Simulation summary

tetragonal Mo$_{2}$PtNi (P4/mmm, tetragonal) by r²SCAN -> Drude ħω_p (rms average over x, y and z) 5.587 eV, ab-plane unscreened plasma frequency 5.605 eV, free-carrier plasma energy in the c direction 5.551 eV, ρ × λ (directional average) 8.670 10⁻¹⁶ Ω m², ρλ figure of merit for basal-plane transport 8.854 10⁻¹⁶ Ω m², c-axis resistivity–mean free path product 8.325 10⁻¹⁶ Ω m²
full-Heusler MnCo$_{2}$Sn, +1.12% [110]/[001] shear strain by PBEsol+SOC -> magnetic moment 1.26 μB/atom [measured: unstrained MnCo2Sn (Fm-3m): saturation moment per atom 1.235 μB (powder, 5 K, SQUID)]